DFT results

anti-CdCl2-type dicesium oxide, (0001) biaxial strain, ε$_{∥}$ = -3.6%, ε$_{⊥}$ = 0
functional: PBEsol
theoretical bandgap energy: 1.22 eV
measured: unstrained Cs2O (R-3m): optical gap = 1.65 eV (an indirect edge, at 4.2 K, by optical absorption)

GeSnO$_{4}$ (F-43m, #216)
functional: HSE06
theoretical direct gap E$_{g}$,dir: 3.896 eV

lithium metaniobate (C2/m, #12), ε$_{biax}$ = +1% in the (001) plane
functional: MACE-MPA-0+D3(BJ) (machine-learned potential)
E$_{strain}$: 1.755 meV/atom
mean in-plane stress σ$_{∥}$ (positive = tensile): 2.305 GPa

zinc tin nitride (R3m, #160)
functional: PBEsol
ΔH$_{f}$: 0.04 eV per atom